Computed values

Formula, Space group, System, observed, Method, Remark, Result
PtRuGeSi, #26, -, -, SevenNet-0 (machine-learned potential), -, G_Hill 26.50 GPa; Young's modulus E in the Hill approximation 73.14 GPa
WTeMo₂O₁₂, #75, -0.75% biaxial strain in the (100) plane, -, r2SCAN, doubtful, orientationally averaged effective hole mass (harmonic average) 1.806 m0
Hf5ZrN6, P-6m2, -, -, WC, -, density of states within about 0.4 eV of the Fermi energy 0.250 states/eV per atom
B1 hafnium(III) nitride, -, -, "density = 13.8 g/cm³, a = 4.518 Å (fcc)", PBE, -, mass per unit volume 13.71 g/cm^3; length of lattice vector a 4.535 angstrom
InGaP₂, #156, P3m1 order with 38% unlike pairs, -, LDA, -, mass per unit volume 4.638 g/cm^3; mean nearest-neighbor separation 2.390 angstrom; length of lattice vector a 3.948 angstrom; cell length c 26.15 angstrom
Ta₂Nb₂CN₃, #139, at 2.5 GPa, -, r2SCAN, -, volumetric change -0.746 %
Pb₂InNbO₆ (PIN), #38, -, -, PBEsol, -, orientationally averaged effective hole mass (harmonic average) 0.693 m0
CdZnGa₄O₈, #216, at 20 GPa, -, r2SCAN, -, atomic volume 10.1 A^3/atom
Co₂PBi, #187, on the lattice of Co2PSb, -, PBE, -, density of states within about 0.2 eV of the Fermi energy 0.677 states/eV per atom; Fermi velocity averaged over the Fermi surface 4.385 10⁵ m/s
CaLa₂S₄ (calcium lanthanum sulphide), #122, -, -, r2SCAN, -, orientationally averaged effective hole mass (harmonic average) 0.852 m0
PdCo, #164, -, "PdCo (phase not stated): ordered moment = 2 μB (for Co, neutron diffraction)", LDA, -, density of states within about 0.2 eV of the Fermi energy 0.886 states/eV per atom; Fermi velocity averaged over the Fermi surface 3.668 10⁵ m/s; spin polarization near EF -54.65 %; maximum site-projected spin moment 1.825 μB
Sr₂HfNbO₆, #123, -, -, rVV10, -, ΔHf -3.26 eV per atom
LaYO3, P3m1, on the lattice of LaScO3, -, GW (G0W0 from PBEsol), -, calculated lowest direct band-gap energy E_dir 6.151 eV
potarite (PdHg), -, +1.5% biaxial strain in the (001) plane, -, WC, -, density of states within about 0.2 eV of the Fermi energy 0.338 states/eV per atom; Fermi velocity averaged over the Fermi surface 8.285 10⁵ m/s; direction-averaged in-plane stress σip (positive for tension) 1.121 GPa
KO3Cl, Pnma, -, "volume = 17.35 Å³/atom (296 K, diffraction)", SevenNet-0 (machine-learned potential), -, atomic volume 18.5 A^3/atom
GaAlP₂, #156, at 1 GPa, -, PBEsol, -, total (electronic + ionic) dielectric constant 11.5
Na₂La₂Zr₃O₁₀, #139, -, -, SevenNet-l3i5+D3(BJ) (machine-learned potential), -, ΔHf -3.05 eV per atom
Rb₂Cs₂PBr, #166, -, -, PBE, -, ΔHf -0.74 eV per atom
InSbS₃, #12, -, -, PBE+D3(BJ), -, ΔHf -0.43 eV per atom
CaPbZr₂O₆, #25, -, -, SevenNet-l3i5 (machine-learned potential), -, lowest zone-center optical phonon frequency (negative if imaginary) 46.43 cm^-1
Cs₂RbInF₆, #225, -1.5% uniaxial strain along [111], -, PET-OMat-S (machine-learned potential), -, atomic volume 22.3 A^3/atom
Co2FeAl, Cmcm, -, "Co2FeAl (L2_1, Fm-3m): saturation moment per atom = 1.23 μB", PBEsol, -, magnetization M 1.24 μ_B/atom
MnPtTe₂, #164, +0.75% uniaxial strain along [11-20], -, MACE-MPA-0 (machine-learned potential), -, atomic volume 22.9 A^3/atom
Li₂Ga₂Se₃S, #8, +2% biaxial strain in the (001) plane, -, vdW-DF2, -, calculated band gap 0.00 eV
TiSe (titanium(II) selenide), #194, -2.4% biaxial strain in the (0001) plane, -, SevenNet-l3i5 (machine-learned potential), -, lowest zone-center optical phonon frequency (negative if imaginary) 152.7 cm^-1
MgZn₃O₄, #156, -2.4% biaxial strain in the (11-20) plane, -, rigid-ion Morse (force field), -, strain energy Es 5.202 meV atom⁻¹; direction-averaged in-plane stress σip (positive for tension) -2.671 GPa
Cu₂NiSn, #38, -2% biaxial strain in the (001) plane, -, SevenNet-0 (machine-learned potential), -, strain energy Es 4.818 meV atom⁻¹; direction-averaged in-plane stress σip (positive for tension) -2.674 GPa
shandite (Ni₃Pb₂S₂), -, -, "a = 5.576, c = 13.658 Å (shandite (β), 298 K), density = 8.867 g/cm³ (shandite (β), 298 K, X-ray density)", r2SCAN, -, length of lattice vector a 5.627 angstrom; cell length c 13.61 angstrom; mass per unit volume 8.736 g/cm^3; mean nearest-neighbor separation 2.348 angstrom; minimum distance from S to its nearest neighbors 2.167 angstrom; longest S–neighbour distance in the first coordination sphere 2.167 angstrom
InGa₃Al₂N₆, #8, -2% uniaxial strain along [100], -, PBEsol, -, length of lattice vector a 11.64 angstrom; length of lattice vector b 3.220 angstrom; cell length c 7.684 angstrom; mass per unit volume 5.517 g/cm^3; mean nearest-neighbor separation 1.922 angstrom; minimum distance from In to its nearest neighbors 2.075 angstrom
HfZrS₄, -, "two-dimensional (2D) nanosheet, +1.5% biaxial strain in its plane", -, WC, -, orientationally averaged effective hole mass (harmonic average) 0.256 m0
NbBiCl, #160, -, -, PBE+D3(BJ), doubtful, density of states within about 0.2 eV of the Fermi energy 0.504 states/eV per atom
Hg₃Sn, #12, -, -, PBEsol, -, calculated band gap 0.00 eV